Formula & Space group & System & experiment & Theory & Remark & Result \\
\hline
AuSbS2 & C2/m, No. 12 & at 2 gigapascals & - & MACE-MPA-0 (machine-learned potential) & - & V/N 21 Å^3/atom \\
chromium(III) nitride (CrN) & I4/mmm, No. 139 & at 5 gigapascals & - & PBE & - & net magnetization 0.0 Bohr magnetons per atom \\
SbTaO4 & I-4m2 & - & - & SevenNet-0 (machine-learned potential) & - & elastic stiffness coefficient c11 266.5 GPa; elastic stiffness coefficient c12 135.2 GPa; elastic stiffness coefficient c13 118.5 GPa; elastic stiffness coefficient c33 149.2 GPa; elastic stiffness coefficient c44 -437.8 GPa \\
ordered In0.75Ga0.25Se0.5S0.5 & R3m, No. 160 & under biaxial strain of +2.4% in the (0001) plane & - & r2SCAN+D3(BJ) & - & theoretical band gap E_g 0.5 eV \\
scandium indium nitride Sc6InN7 & R-3m, No. 166 & - & - & PBEsol & - & length of lattice vector a 3.188 Å; c 54.34 Å; crystallographic density D_x 5.026 g/cc; mean nearest-neighbour distance 2.242 Å; distance from scandium to the closest atom in its first coordination shell 2.220 Å; longest Sc bond length in the first coordination shell 2.249 Å \\
ordered WGe0.5Si1.5 & Cm, No. 8 & -1% [001] uniaxial strain & - & PBEsol & - & V/N 14 Å^3/atom \\
O3-ScNaO2 & - & under biaxial strain of +4.5% in the (0001) plane & - & HSE06 & doubtful: the step to a band edge, which was taken from another method's bands, may not hold here & theoretical band gap E_g 5.8 eV \\
copper thallium oxide CuTlO2 & P6_3/mmc, No. 194 & - & - & LDA (VWN) & doubtful & mean density of states in a window of roughly ±0.2 eV centred on E_F 0.276 states/eV per atom \\
Cs4Si3Se3 & Fmm2, No. 42 & - & - & PET-OMAD-S (machine-learned potential) & - & V/N 36 Å^3/atom \\
ordered Cd0.5Zn0.5WO4 & P2, No. 3 & (100)-plane biaxial strain: +3%, cell clamped out of plane & - & PBEsol & - & mean nearest-neighbour distance 1.906 Å; distance from oxygen to the closest atom in its first coordination shell 1.796 Å; longest O bond length in the first coordination shell 2.435 Å \\
AuGaH4 & Cmmm & - & - & SevenNet-0 (machine-learned potential) & doubtful: it includes the strain energy of another functional's geometry & ΔH_f 0.3 eV per atom \\
ordered Mg0.5Zn0.5O & P3m1, No. 156 & - & Mg0.5Zn0.5O (alloy, P63mc): band gap = 4.5 eV (film) & HSE06@PBE & - & theoretical E_g (direct) 3.734 eV \\
MoSSe & P6_3mc, No. 186 & - & - & PBE+D3(BJ) & - & V/N 18 Å^3/atom \\
Ga3Te2S & P-3m1, No. 164 & ordered P-3m1 structure with 17% unlike-atom pairs & - & PET-MAD-S 1.6 (machine-learned potential) & - & V/N 23 Å^3/atom \\
ordered Rb0.5K0.5MnF5 & Pmc2_1, No. 26 & - & - & PBE+U & - & largest atomic spin magnetic moment 2.960 μ_B \\
VFe2Si & Fm-3m & - & - & PBEsol & - & net magnetization 0.2 Bohr magnetons per atom \\
rutile tantalum(IV) oxide & P4_2/mnm, No. 136 & - & - & LDA & - & mean density of states in a window of roughly ±0.2 eV centred on E_F 0.395 states/eV per atom \\
tantalum niobium vanadium nitride TaNbVN3 & P3m1, No. 156 & +1.5% [0001] uniaxial strain & - & LDA & - & theoretical band gap E_g 0.0 eV \\
Ni3Cd3AlAs & Pmm2 & - & - & LDA & - & mean density of states in a window of roughly ±0.2 eV centred on E_F 0.374 states/eV per atom \\
GaS & - & sheet, on the lattice of GaSe & - & PBEsol & doubtful & reciprocal of the direction-averaged inverse hole effective mass 2.022 m₀ \\
NbZrCN & R3m, No. 160 & - & - & PET-MAD-S 1.6 (machine-learned potential) & - & ΔH_f -1.3 eV per atom \\
strontium lead tin oxide SrPbSn2O6 & Amm2, No. 38 & - & - & PBE & - & length of lattice vector a 8.232 Å; b-axis lattice constant 5.816 Å; c 5.854 Å; crystallographic density D_x 7.444 g/cc; mean nearest-neighbour distance 2.154 Å \\
CsLuS2O8 & C2/m & - & - & PBE+D3(BJ) & without LO-TO splitting & highest Γ-point phonon frequency 1244 cm⁻¹ \\
Cu3TeS3Cl & R3m, No. 160 & under biaxial strain of +1% in the (0001) plane & - & B3PW91 & - & theoretical E_g (direct) 1.914 eV \\
lithium iron titanium oxide Li3Fe3TiO8 & R-3m, No. 166 & - & - & PBE+U & - & largest atomic spin magnetic moment 4.280 μ_B \\
BiLi2SbO6 & P4/m, No. 83 & at 12 gigapascals & - & PBE & doubtful & reciprocal of the direction-averaged inverse hole effective mass 1.311 m₀ \\
Heusler Co2MnSi & Fm-3m, No. 225 & - & saturation moment per atom = 1.24 μB (L2_1) & LDA & - & net magnetization 1.2 Bohr magnetons per atom \\
Sc2CuSiN4 & P-6m2 & - & - & PET-OMat-S (machine-learned potential) & without LO-TO splitting & highest Γ-point phonon frequency 630 cm⁻¹ \\
yttrium scandium indium nitride YSc2InN4 & Pmm2, No. 25 & under biaxial strain of +1% in the (001) plane & - & rSCAN & - & conduction-band effective mass 0.31 m₀ \\
LaLuAl2O6 & I-42m & - & - & HSE06@PBE & - & theoretical E_g (direct) 5.644 eV \\
ordered InGa0.5Al0.5O3 & R3, No. 146 & under biaxial strain of +0.8% in the (0001) plane & - & PBE0@PBE & - & theoretical E_g (direct) 4.268 eV \\
Cu2HgSiSe4 & I-4 & -1.6% biaxial strain in the (001) plane & - & PBE & doubtful & avg. in-plane stress (+ = tension) -1.111 GPa \\